According to HSE06, Ba₃SrGa₄Si₄ (P6̄m2) has a softest optical mode frequency at q = 0 (negative if unstable) of -57.26 cm-1.
According to HSE06, Sc₄Zr₂ZnGaC₂ (I4/mmm) has a ΔHf of -0.7 eV atom⁻¹.
According to PBEsol, Ba₂Ni₃Ga (Pmm2) has a ΔHf of -0.1 eV atom⁻¹.
According to LAK, BaSrRuCdO6 (Cm) (remark: doubtful: it includes the strain energy of another functional's geometry) has a mixing enthalpy with respect to C2/m Sr₂RuCdO₆ and C2/m Ba₂RuCdO₆ of 8.429 meV atom⁻¹.
According to PET-OMAD-S (machine-learned potential), HfMoTiN₃ (P3̄m1) has a GH of 89.39 GPa, a Young's modulus E in the Hill approximation of 240.9 GPa, an elastic stiffness c11 of 357.7 GPa, an elastic stiffness c12 of 181.0 GPa, an elastic stiffness c13 of 240.2 GPa and an elastic stiffness c33 of 340.6 GPa.
At the r2SCAN level, NaLiCdO₂ (P3m1) shows a ΔHf of -1.5 eV atom⁻¹.
At the GFN1-xTB (tight binding) level, niobium (-1% isotropic strain within the (001) plane) shows an average volume per atom of 19 Å^3/atom. Measurements on unstrained Nb (Im-3m) find a volume of 18.56 Å³/atom (diffraction).
According to r2SCAN, Cu2ZnSiS4 (Pmn21) (-0.75% biaxial strain in the (001) plane) has a strain energy of 1.099 meV atom⁻¹ and an average in-plane stress (tensile positive) of -1.322 GPa.
At the GAM level, InGa₂Al₃As₆ (P3m1) (at the lattice parameters of InGa₂Al₃P₆) shows a theoretical min. direct gap of 1.003 eV.
According to GFN1-xTB (tight binding), cubic BAs (F-43m) (+2% uniaxial strain along [001]) has a strain energy of 4.035 meV atom⁻¹ and a uniaxial stress σ (positive in tension) of 4.986 GPa.
At the PBEsol level, BeCd₃S₂Se₂ (R3m) (-0.5% isotropic strain within the (101̄0) plane) (remark: doubtful) shows a static k value of 10.
At the PBEsol level, KZrO₃ (C2/m) shows a conduction-band effective mass of 0.99 m0.
At the MEAM (force field) level, V₅Ni (P2/m) shows a GH of 71.88 GPa, a Young's modulus E in the Hill approximation of 189.9 GPa, a Voigt-Reuss-Hill Poisson ratio ν_VRH of 0.321, a polycrystalline longitudinal elastic wave velocity vl of 6.440 km/s, an aggregate shear-wave velocity VS of 3.306 km/s and a Debye characteristic temperature from elastic data of 466.6 K.
According to LDA, Ag₃TiRh₄ (P4/mmm) (remark: doubtful: it includes the strain energy of another functional's geometry) has a ΔHf of 0.0 eV atom⁻¹.
At the PBEsol level, Al₄Se₃O₂ (C2/m) (remark: without LO-TO splitting) shows a highest optical phonon frequency at Γ of 626 cm-1.
According to r2SCAN, CsRbLa₂O₄ (P6̄m2) (+3% isotropic strain within the (0001) plane) has an average volume per atom of 21 Å^3/atom.
According to HSE06, K₂ZnSnBi₂ (P3m1) has a ΔHf of -0.3 eV atom⁻¹.
At the PET-OMat-S (machine-learned potential) level, SrCa₂Si (P4/mmm) shows a ΔHf of -0.1 eV atom⁻¹.
According to r2SCAN, double perovskite Ba2MgWO6 (Fm-3m) (remark: doubtful: two programs disagree under PBEsol) has a mean nearest-neighbour distance of 2.142 Å and a mean distance between the tungsten site and the 6 closest atoms of 1.938 Å.
At the r²SCAN0 level, ZnCdSn₂P₂As₂ (C2) shows a theoretical min. direct gap of 1.667 eV.
According to r2SCAN, LiO₂Cl (Cmcm) (remark: doubtful) has a directionally averaged hole effective mass (harmonic mean) of 4.739 m0.
At the optB88-vdW level, Ca2Au2AsSb (P3m1) (remark: without LO-TO splitting) shows a highest optical phonon frequency at Γ of 204 cm-1.
At the LDA level, 4H-Ag (P63/mmc) (+1% biaxial strain in the (0001) plane) (remark: without LO-TO splitting) shows a highest optical phonon frequency at Γ of 193 cm-1.
According to HSE06, CaPbSe₂ (R3̄m) has a theoretical bandgap of 2.0 eV.
According to r2SCAN, CaTa2O6 (C2/m) has a conduction-band effective mass of 1.22 m0.
At the PBEsol+D3 level, AlBN₂ (P3m1) (under 6 GPa) shows an average volume per atom of 8 Å^3/atom.
According to PBEsol, Ta₄Cr₃ (P6/mmm) (remark: without LO-TO splitting) has a highest optical phonon frequency at Γ of 307 cm-1.
According to PBEsol, CaCdPH (R3̄m) has a directionally averaged hole effective mass (harmonic mean) of 0.297 m0, a GH of 38.79 GPa, a Young's modulus E in the Hill approximation of 94.62 GPa, an elastic stiffness c11 of 120.2 GPa and an elastic stiffness c12 of 40.29 GPa.
At the vdW-DF3-opt1 level, Na₂LiRhH₆ (Fm3̄m) shows a GH of 34.40 GPa, a Young's modulus E in the Hill approximation of 81.62 GPa, an elastic stiffness c11 of 83.61 GPa, an elastic stiffness c12 of 23.23 GPa, an elastic stiffness c44 of 37.53 GPa and a Voigt-Reuss-Hill Poisson ratio ν_VRH of 0.186.
At the evGW@r²SCAN level, cadmium pyrophosphate (C2/m) (at the lattice parameters of Co₂P₂O₇) shows a theoretical bandgap of 6.8 eV.
According to r2SCAN, Cu₂InBS₄ (I4̄) has a softest optical mode frequency at q = 0 (negative if unstable) of 76.00 cm-1, a κl,avg (300 K) of 4.337 W/(m K), a lattice contribution to the thermal conductivity normal to the c axis at 300 K of 4.245 W/(m K), a lattice thermal conductivity κL along c at 300 K of 4.521 W/(m K) and a mean phonon thermal conductivity κph at 300 K, excluding phonon-isotope scattering of 4.377 W/(m K).
According to LDA (VWN), B2NP (P-4m2) (+1% uniaxial strain along [001]) has a theoretical min. direct gap of 0.513 eV.